Computed values

| Crystal | Symmetry | System | experiment | Theory | Remark | Result |
|---|---|---|---|---|---|---|
| MgHgZn2S4 | I-42m | - | - | HSE06 | - | calculated E_g (direct) 2.66 eV; calculated fundamental gap including spin–orbit effects 2.64 eV; ρ 4.57 g/cm³; energy above the lowest-energy combination of other phases 18 meV/atom |
| CoGa7Si8O28 | P1 | - | - | r2SCAN | - | volume 11.0 Å³ per atom |
| Sc3In2Ga | P4/mmm | - | - | r2SCAN | the magnetic order is undecided | maximum local magnetic moment 0.43 μB; μ_0M_s 0.00 T; Fermi-level spin polarization magnitude 0.00 %; energetic preference for ferromagnetism over the lowest-lying alternative ordering -5 meV per magnetic atom |
| MgCd4Se5 | I-4 | point defect F_{i} | - | the study of a defect (r²SCAN+rVV10, against HSE06's band edges) | - | ΔE_f of the defect at midgap under optimal growth conditions for its formation 1.55 eV; ΔE_f of the interstitial (E_F at mid-gap, μ of the pure element) -2.82 eV |
| PbCu2HgSeS3 | Cm | - | - | r2SCAN | - | calculated band gap 0.00 eV |
| Ca3Mg9Al8Si12O48 | C2 | - | - | r2SCAN | - | G-modulus 96 GPa; elastic modulus 243 GPa |
| Tl3BiTe | P4/nmm | (001) surface, slab: large | - | the study of adsorption in HSE06+D4 (starting from r²SCAN's structures) | - | HSE06+D4 adsorption energy of hydrogen 0.27 eV |
| LiSiBO4 | I-4 | (100) face | - | r²SCAN+rVV10 | - | surface energy 1.39 J/m2 |
| Sr7Pa4TiF44 | P1 | - | - | HSE06 | - | calculated E_g (direct) 2.95 eV |
| Cr2AlB2 MAB phase | - | - | - | r2SCAN | - | maximum local magnetic moment 0.76 μB; μ_0M_s 0.00 T; Fermi-level spin polarization magnitude 0.00 %; energetic preference for ferromagnetism over the lowest-lying alternative ordering -5 meV per magnetic atom |
| Ni7CrTa16O48 | C2/m | - | - | r²SCAN+U | the magnetic order is undecided | total magnetic moment per atom 0.03 μ_B/atom |
| Y4CoGa12 | Im-3m | - | - | r2SCAN | - | bulk modulus K 87 GPa |
| La5AgTe4 | C2/m | (101) face | - | r2SCAN | - | surface energy 0.51 J/m2 |
| Cs2Mg2Te3 | C2/m | - | - | r²SCAN+rVV10 | - | volume 40.0 Å³ per atom |
| cubic PbTiO3 | Pm-3m | - | - | B3LYP | - | total magnetic moment per atom 0.00 μ_B/atom |
| MnCu4In | P6_3mc | (11-23) face | - | r2SCAN | - | surface energy 1.57 J/m2 |
| Ag3BiSe4 | C2/m | (42-1) surface | - | r²SCAN+rVV10 | - | surface energy 0.55 J/m2 |
| Zn8Se7S | F-43m | - | - | an optimally tuned hybrid with spin-orbit coupling | - | calculated band gap 2.88 eV |
| Ni3Mo2O8(SeO3) | P-1 | - | - | r²SCAN+U | - | E_form -1.55 eV/atom |
| YRu3Si2 | P6/mmm | - | - | r2SCAN | the magnetic order is undecided | total magnetic moment per atom 0.16 μ_B/atom |
| LiMoO2(PO4) | Pna2_1 | - | LiMoO2(PO4) (P21/c): volume = 12.47 Å³/atom (293 K, diffraction) | r2SCAN | - | volume 10.7 Å³ per atom |
| Sr2CdO3 | C2/c | - | - | HSE06 | - | calculated E_g (direct) 3.15 eV; calculated fundamental gap including spin–orbit effects 3.14 eV |
| Cs4Mg3Cl10 | Cmce | - | - | r²SCAN+rVV10 | - | total magnetic moment per atom 0.00 μ_B/atom |
| Ag4BiIn3(SeO4)8 | C2/m | (42-1) face | - | r2SCAN | - | surface energy 0.38 J/m2 |
| Cr4Ni15Ga | I4/m | - | - | r2SCAN | - | E_form -0.03 eV/atom |
| Ti4PdZn | P4/mmm | - | - | r2SCAN | - | volume 16.0 Å³ per atom |
| InSiSe3 | P-31m | - | - | r2SCAN | - | ρ 4.81 g/cm³; energy above the lowest-energy combination of other phases -34 meV/atom; cohesive energy per atom 3.55 eV/atom |
| La3Ga5O12 | Ia-3d | - | - | r2SCAN | - | ρ 6.26 g/cm³; energy above the lowest-energy combination of other phases -1 meV/atom; cohesive energy per atom 5.75 eV/atom |
| Sm2Pd5Cu5 | Amm2 | NSP calculation | - | r2SCAN | - | E_form -0.47 eV/atom |
| AuGeSiP3 | Cm | - | - | HSE06 | - | ρ 5.46 g/cm³; energy above the lowest-energy combination of other phases 62 meV/atom |
| BiOSe | I4/mmm | - | - | HSE06 | - | calculated band gap 1.06 eV |
| Sr3Pd2Cu | Pnma | (101) face | - | r2SCAN | - | vacuum work function 2.57 eV |